{"formula": "ordered In0.6Ga0.2Al0.2As", "sg": "R3m", "case": "(11-20) surface, 4.2 Å thick layer", "xc": "DFT-PBE", "theoretical VBM–CBM gap [eV]": 1.71}
{"formula": "Al", "case": "(001) surface, 8.0 Å thick layer", "xc": "DFT-PBE", "theoretical VBM–CBM gap [eV]": 0.00, "measured": "bulk Al (Fm-3m): band gap = 0 eV (a metal, no gap)"}
{"formula": "RhCo", "sg": "P-6m2", "case": "(11-20) surface, 5.2 Å thick layer", "xc": "DFT-PBEsol", "theoretical VBM–CBM gap [eV]": 0.00}
{"formula": "α-LaC2", "case": "(110) surface, 8.3 Å thick layer", "xc": "DFT-PBEsol", "theoretical VBM–CBM gap [eV]": 0.00, "measured": "bulk LaC2 (I4/mmm): band gap = 0 eV (a metal, no gap)"}
{"formula": "GaAlO3", "sg": "R-3", "xc": "HSE06@PBE", "theoretical VBM–CBM gap [eV]": 5.87, "measured": "GaAlO3 (alloy, R-3c): band gap = 6.45 eV (film, XPS energy-loss onset)"}
{"formula": "ordered Al0.5Ga0.5Te", "case": "isolated sheet", "xc": "DFT-PBEsol", "theoretical VBM–CBM gap [eV]": 1.37}
{"formula": "ordered Al0.5Ga0.5Sb", "sg": "Cm", "xc": "DFT-r2SCAN", "theoretical VBM–CBM gap [eV]": 0.64}
{"formula": "GeBi2Te4", "sg": "R-3m", "case": "sheet, 2 layers", "xc": "DFT-HSE06", "theoretical VBM–CBM gap [eV]": 1.00, "measured": "bulk GeBi2Te4 (R-3m): band gap = 0.18 eV"}
{"formula": "epsilon-Lu2S3", "case": "(0001) surface, 12.0 Å thick layer", "xc": "HSE06@PBE", "theoretical VBM–CBM gap [eV]": 3.42, "measured": "bulk Lu2S3 (R-3c): band gap = 3.2 eV"}
{"formula": "chalcopyrite CuAlS2", "sg": "I-42d", "xc": "SCAN", "theoretical VBM–CBM gap [eV]": 2.09, "measured": "band gap = 3.5 eV (optical absorption and thermoreflectance)"}
{"formula": "ZnSnO3", "sg": "C2/m", "case": "(100) surface, 6.3 Å film", "xc": "HSE06@PBE", "theoretical VBM–CBM gap [eV]": 2.21, "measured": "ZnSnO3 (phase not stated): band gap = 3.5 eV (1e+20 carriers per cm³)"}
{"formula": "Mg3I5Cl", "sg": "P31m", "xc": "r2SCAN+D3(BJ)", "theoretical VBM–CBM gap [eV]": 4.29}
{"formula": "MgSnGe4O6", "sg": "Pmm2", "xc": "rev-vdW-DF2", "theoretical VBM–CBM gap [eV]": 0.43}
{"formula": "ScIn3O6", "sg": "Pc", "xc": "DFT-r2SCAN", "theoretical VBM–CBM gap [eV]": 2.47}
{"formula": "LiAlO2", "sg": "P41212", "case": "(001) surface, 6.3 Å film", "xc": "DFT-PBE", "theoretical VBM–CBM gap [eV]": 3.82}
{"formula": "wurtzite ZnS", "sg": "P6_3mc", "case": "(11-20) surface, 7.7 Å thick layer", "xc": "revPBE", "theoretical VBM–CBM gap [eV]": 2.74, "measured": "bulk ZnS (2H, P63mc): band gap = 3.91 eV (2 K, gap at Gamma)"}
{"formula": "Ir2P", "case": "(111) thin film, approximately 10 Å thick", "xc": "optB88-vdW", "theoretical VBM–CBM gap [eV]": 0.00}
{"formula": "ordered Sc0.6Ga0.4N", "sg": "R-3m", "xc": "HSEsol", "theoretical VBM–CBM gap [eV]": 1.98}
{"formula": "Mg3CdO4", "sg": "Pm", "xc": "PW91", "theoretical VBM–CBM gap [eV]": 1.70}
{"formula": "BAs", "sg": "Fmm2", "case": "isolated sheet, 4 monolayers", "xc": "DFT-PBE", "theoretical VBM–CBM gap [eV]": 0.28, "measured": "bulk BAs (F-43m): band gap = 1.8 eV (approximate value)"}
{"formula": "MgPb3I8", "sg": "P2/m", "xc": "revPBE+D3(BJ)", "theoretical VBM–CBM gap [eV]": 2.54}
{"formula": "Cd2AsCl", "sg": "P3m1", "case": "(11-20) surface, 8.8 Å thick layer", "xc": "DFT-PBEsol", "theoretical VBM–CBM gap [eV]": 0.69}
{"formula": "Hg2SiO4", "sg": "Fddd", "xc": "PBE+D3(BJ)", "theoretical VBM–CBM gap [eV]": 1.49}
{"formula": "PdTe", "case": "(11-20) thin film, around 10 angstroms thick, outermost palladium swapped out for nickel", "xc": "DFT-PBE", "theoretical VBM–CBM gap [eV]": 0.00}